Calculated properties

Within DFT-r2SCAN, TaLaO₄ [I4₁/a, #88] is found to have an E_form of -3.5 eV atom⁻¹.
Ni₃Te₄ [C2/m, #12] was studied in DFT-r2SCAN, where its occupied Ni d-state mismatch relative to copper equals 0.77 eV.
Within r²SCAN+rVV10, Bi₂CdSrK₂ [Pmc2₁, #26] is found to have a shear modulus of 15 GPa and an elastic modulus of 36 GPa.
Within DFT-r2SCAN, EuBr₃ [Cmcm, #63] is found to have a cell volume per atom of 31 Å³ per atom.
Within DFT-HSE06, LiRuO3 [R3c] is found to have a cell volume per atom of 10 Å³ per atom.
Within DFT-HSE06, spinel CdIn2Se4 [Fd-3m] is found to have a theoretical electronic band gap of 1.1 eV. Experiment gives CdIn2Se4 (P-42m) a band gap of 1.55 eV (photocurrent spectral response in a photoelectrochemical cell).
WMn₂Br₇ [P2, #3] was studied in r²SCAN+U+rVV10, where its mass per unit volume equals 4.38 g/cc and its E_compound − E_competing phases equals 35 meV per atom.
Within DFT-r2SCAN, OsCuBa₂O₆ [I4/mmm, #139] is found to have an E_form of -1.9 eV atom⁻¹.